theta-Al2Cu (I4/mcm, #140)
functional: DFT-PBEsol
electronic density of states near the Fermi level (within about 0.2 eV): 0.343 states/eV per atom
shear modulus (VRH average): 43.42 GPa
aggregate Young's modulus Y (VRH): 115.0 GPa
stiffness matrix element C11: 182.5 GPa
stiffness matrix element C12: 77.29 GPa
stiffness matrix element C13: 66.08 GPa
experiment: shear modulus = 41.4 GPa (4.2 K, ultrasonic pulse-echo), Young's modulus = 110 GPa

Ti4AuAsN2 (P-6m2)
functional: OFR2
electronic density of states near the Fermi level (within about 0.2 eV): 0.452 states/eV per atom